Simulation summary

crystal & symmetry & case & theory & remark & result & experiment \\
\hline
ScAl3N4 & P-43m & - & r2SCAN & - & volume 11 A^3/atom & - \\
monoclinic Be$_{2}$Si$_{2}$BiAs$_{3}$ & No. 5 & - & r2SCAN & - & formation enthalpy -0.1 eV atom⁻¹ & - \\
cubic V$_{3}$GaC & No. 221 & - & LDA (VWN) & - & net spin moment 0.0 μ_B/atom & - \\
monoclinic Pb$_{2}$BiNbO$_{6}$ & No. 12 & - & SevenNet-0 (machine-learned potential) & without LO-TO splitting & top zone-centre optical mode 663 cm⁻¹ & - \\
tetragonal Cs$_{3}$TaSe$_{4}$ & No. 121 & - & MN15-L & doubtful & electron effective mass m* 0.88 mₑ & - \\
triclinic Li$_{2}$PbMnCl$_{6}$ & No. 2 & uud spin arrangement & HSE06+SOC & - & highest spin moment of any atom 4.546 μB; maximum absolute local orbital moment 0.002 μB; energy relative to the ferromagnetically initialized state -0.233 meV per Mn atom & - \\
orthorhombic FeMn$_{6}$Pd & No. 25 & - & MACE-MPA-0 (machine-learned potential) & - & volume 12 A^3/atom & - \\
hexagonal InBi & No. 194 & - & r2SCAN & - & formation enthalpy 0.0 eV atom⁻¹ & - \\
tetragonal ordered Sr$_{0.5}$Ca$_{0.5}$Se$_{2}$ & No. 125 & using the SrCaTe$_{4}$ cell parameters & HSE06 & - & spectral reflectance at 589 nm 18.07 %; refractive index at a wavelength of 589 nm 2.478; absorption index k at 589 nm 0.000; refractive index at a wavelength of 193 nm 2.276; absorption index k at 193 nm 1.679 & - \\
rhombohedral KHI$_{2}$ & No. 166 & - & HSE06 & - & bulk modulus B$_{0}$ 7 GPa & - \\
triclinic C$_{12}$H$_{12}$N$_{2}$Te$_{2}$ & No. 2 & - & rVV10 & - & lowest zone-center optical phonon frequency (negative if imaginary) 46.47 cm⁻¹ & - \\
C2H5N3S3 & Cc & - & r²SCAN+D3(BJ) & - & volume 12 A^3/atom & - \\
tetragonal Cs$_{2}$PtF$_{5}$ & No. 123 & - & PET-MAD-S 1.6 (machine-learned potential) & - & formation enthalpy -2.4 eV atom⁻¹ & - \\
orthorhombic Sr$_{2}$Cu$_{2}$SiGe$_{3}$ & No. 38 & - & r2SCAN & - & DOS near E$_{F}$ (about ±0.2 eV) 0.316 states/eV per atom & - \\
orthorhombic InNbF$_{5}$ & No. 74 & - & PBEsol+DMFT & - & largest persistent d-electron local moment in the paramagnet 0.919 μB; largest instantaneous d-shell magnetic moment 1.315 μB & - \\
rhombohedral As$_{2}$S$_{2}$Se & No. 166 & (0001) biaxial strain, ε = -0.75% & HSE06+D3 & - & volume 21 A^3/atom & - \\
ZnSiO3 & Ibam & - & HSE06 & doubtful: a label or description may not fit the structure that was computed & calculated band gap 5.4 eV & - \\
rhombohedral V$_{5}$C$_{4}$N & No. 166 & - & HSE06 & - & calculated band gap 0.0 eV & - \\
tetragonal NbW & No. 141 & - & PBEsol+DMFT & - & largest persistent d-electron local moment in the paramagnet 0.064 μB; largest instantaneous d-shell magnetic moment 1.710 μB; quasiparticle mass enhancement 1.052 & - \\
H3PO4 & Cm & - & DD-RSH-CAM & - & calculated minimum vertical band gap 11.49 eV & - \\
Ta2Te9 & C2/c & - & r²SCAN+D3(BJ) & - & volume 32 A^3/atom & - \\
tetragonal TiNbSe & No. 129 & - & PET-OMAD-S (machine-learned potential) & doubtful: it includes the strain energy of another functional's geometry & formation enthalpy -0.8 eV atom⁻¹ & - \\
tetragonal YSc$_{2}$InC & No. 123 & - & HSE06 & doubtful: it includes the strain energy of another functional's geometry & formation enthalpy -0.8 eV atom⁻¹ & - \\
cubic K$_{2}$NaUI$_{6}$ & No. 225 & - & HSE06 & - & calculated band gap 2.5 eV & - \\
rhombohedral HgCrF$_{6}$ & No. 148 & - & PBEsol & - & DOS near E$_{F}$ (about ±0.2 eV) 0.809 states/eV per atom; spin polarization P close to the Fermi level 100 %; highest spin moment of any atom 1.899 μB & - \\
triclinic ZnCuMo$_{2}$O$_{8}$ & No. 2 & P = 8 GPa & PBEsol & - & volume 10 A^3/atom & - \\
orthorhombic Mg$_{2}$NiO$_{3}$ & No. 71 & - & r2SCAN & doubtful & direction-averaged hole mass m$_{h}$ (harmonic mean) 1.660 mₑ & - \\
orthorhombic V$_{5}$Mn$_{6}$Si & No. 65 & - & r2SCAN & doubtful & net spin moment 0.4 μ_B/atom & - \\
triclinic WSBr$_{4}$ & No. 2 & - & rev-vdW-DF2 & - & electron effective mass m* 2.73 mₑ & - \\
Ca2VO4 & Pbam & spins ferromagnetic & r2SCAN & - & net spin moment 0.1 μ_B/atom & - \\
triclinic C$_{14}$H$_{6}$Br$_{2}$O$_{2}$ & No. 2 & - & PET-OMat-S+D3(BJ) (machine-learned potential) & - & volume 12 A^3/atom & volume 11.91 Å³/atom (100 K, diffraction) \\
tetragonal Au$_{2}$AgZn & No. 123 & - & r2SCAN & - & volume 17 A^3/atom & - \\